Calculated properties

Re2TeMoO12 (space group P4mm, tetragonal) by SevenNet-0 (machine-learned potential) → lowest optical phonon at the zone centre (negative if imaginary) -110.0 cm⁻¹
NASICON-type RbSn2P3O12, +0.8% uniaxial strain along [0001] by PBEsol → volume 14 Å³/atom; vs experimental value: unstrained RbSn2P3O12 (R-3): volume 13.39 Å³/atom (293 K, diffraction)
Ba3HfZr2O9 (space group Cmmm, orthorhombic), +1.5% biaxial strain in the (001) plane by PBEsol → volume 15 Å³/atom
cubic perovskite CsCdBr3 (space group Pm-3m, cubic) by PBE → calculated smallest direct gap 1.134 eV; vs experimental value: CsCdBr3 (P63/mmc): optical gap 4.1 eV (experimental value quoted from earlier work)
D022 NbPd3 (space group I4/mmm), +1.2% biaxial strain in the (100) plane by PBEsol → density of states within about 0.2 eV of the Fermi level 0.470 states/eV per atom, mean Fermi velocity 4.552 10⁵ m/s, energy relative to the unstrained cell 3.258 meV/atom, mean in-plane stress, positive in tension 2.967 GPa
Pb5Zr3Ti2O15 (space group Cm, monoclinic), -1% uniaxial strain along [100] by PBEsol → calculated band gap 2.7 eV
ordered W0.5Mo0.5Se2 (space group P-6m2, hexagonal) by GW (G₀W₀@PBE) → calculated band gap 1.2 eV; vs experimental value: W0.5Mo0.5Se2 (monolayer, P63/mmc): optical gap 1.57 eV (monolayer, 300 K, photoluminescence)
BaTiO2S (space group Pm, monoclinic), -1.6% uniaxial strain along [010] by PBE → longest distance from O to its first shell of neighbours 1.943 Å, mean transverse strain 0.741 %